DFT results

Al3ScO6 (Cm, monoclinic) was studied in DFT (PBE), where its cell length a equals 10.93 angstrom, its b-axis lattice constant equals 2.962 angstrom and its cell length c equals 6.390 angstrom.
Within rSCAN, Li4GeS2O2 (Cmcm, orthorhombic) is found to have a CBM effective mass of 0.73 mₑ.
A sheet of Al2SeS (R3m) (1 layer) was studied in PBE+D3(BJ), where its IP equals 6.06 eV.
A 2D slab of VZrHfSe6 was studied in DFT (PBE), where its mean NN distance equals 2.609 angstrom, its thickness between the outermost atoms equals 3.248 angstrom, its cell length a equals 3.658 angstrom, its b-axis lattice constant equals 18.98 angstrom, its average distance between Hf and its 6 nearest neighbours equals 2.671 angstrom and its average distance between Zr and its 6 nearest neighbours equals 2.685 angstrom.
Within HSEsol, the (110) surface of zinc-blende InSb (F-43m) (18.2 Å film) is found to have a CBM depth below vacuum of 3.85 eV. Measurements on it find an electron affinity of 4.59 eV (single crystal, (110) face, photoelectric threshold minus gap).
Within SevenNet-0 (machine-learned potential), Hf3ZrO8 (P1) is found to have a transverse acoustic velocity vT in polycrystalline form of 3.133 km/s and an elastic-constant Debye temperature TD of 456.8 K.
A 2D slab of Sn2ZrS6 (C2/m, monoclinic) (1 ML) was studied in r2SCAN+D3(BJ), where its cleavage energy equals 0.29 J/m2.
Within DFT (PBE), Sr2OS (R-3m, rhombohedral) is found to have a theoretical electronic band gap of 2.42 eV.
Within MEAM (force field), CoTi (P4/mmm, tetragonal) (remark: doubtful: the cell and its end members may not have kept one structure) is found to have an enthalpy of mixing ΔH_mix with respect to pure Fm-3m titanium and Fm-3m cobalt of -453.0 meV atom⁻¹.
Within DFT (PBE), the (111) surface of L12 TiCo3 (Pm-3m) (4.1 Å film) (remark: doubtful) is found to have a net magnetic moment μ of 0.72 μB per atom.
Within DFT (r2SCAN), Cu2Ga2InAlO8 (Pm, monoclinic) is found to have a net magnetic moment μ of 0.14 μB per atom.
Aluminum at the titanium position (AlTi) in rutile (titania) (biaxial ε∥ = +1.2% on (001), doping level 1/8) was studied in DFT (PBEsol), where its cell length a equals 4.649 angstrom, its cell length c equals 2.906 angstrom, its average distance from the dopant site to its 6 nearest neighbors equals 1.939 angstrom and its ΔV_atom/V_atom equals -0.518 %.
The neutral scandium vacancy (VSc) in InSc2N3 (Immm, orthorhombic) (30-atom simulation cell) was studied in AM05 (remark: doubtful: the moment doesn't fit the electron count, so bands are partly filled on this k-mesh), where its total magnetization of the cell equals 1.523 Bohr magnetons and its largest atomic spin magnetic moment equals 0.171 Bohr magnetons.
the niobium(V) oxide (010) surface (Pmmn, orthorhombic) (12.9 Å thick layer) was studied in PET-OMat-S (machine-learned potential), where its surface energy per unit area equals 0.59 J/m2.
The neutral magnesium vacancy (VMg) in NbAlMg4O8 (I-4, tetragonal) (28-atom host supercell, chemical potentials taken from the elemental phases) was studied in DFT (PBE), where its E_form equals 7.91 eV.
Within HSE03, the lithium aluminum disulfide (11-20) surface (P3m1, trigonal) (5.6 Å thick layer) is found to have a CBM depth below vacuum of 3.18 eV.
the SnSiO4 (100) surface (Pmn2_1, orthorhombic) (5.9 Å thick layer) was studied in DFT (PBEsol), where its theoretical electronic band gap equals 1.39 eV.
Within DFT (r2SCAN), Al3As2P (P3m1) is found to have a theoretical largest Eg near the Fermi energy of 1.730 eV and a theoretical gap between the highest occupied and lowest unoccupied levels of 1.730 eV.
Within DFT (r2SCAN), the CuPt-ordered GaInP2 (11-20) surface (R3m, rhombohedral) (4.0 Å thick layer) (remark: doubtful: it includes the strain energy of another functional's geometry) is found to have a surface energy per unit area of 0.60 J/m2.
Within DFT (PBEsol), a sheet of PbSe is found to have a CBM depth below vacuum of 3.30 eV.
A 2D slab of BiSbSTe2 (R3m, rhombohedral) (1 ML) was studied in PBE+D3 (remark: doubtful), where its IP equals 5.79 eV.
L10 FeNi was studied in DFT (PBEsol), where its net magnetic moment μ equals 1.58 μB per atom. Experiment gives Fe0.5Ni0.5 (alloy, Fm-3m) a saturation moment per atom of 1.65 μB (magnetisation).
the B20 nickel monosilicide (001) surface (4.5 Å thick layer) was studied in DFT (PBEsol), where its surface energy per unit area equals 1.18 J/m2.
A (100) slab of CuTi (approx. thickness 8 Å, Al instead of the outermost Cu) was studied in DFT (PBE), where its mean NN distance equals 2.642 angstrom, its thickness between the outermost atoms equals 6.589 angstrom and its dNN between a substituted site and the rest of the film equals 2.632 angstrom.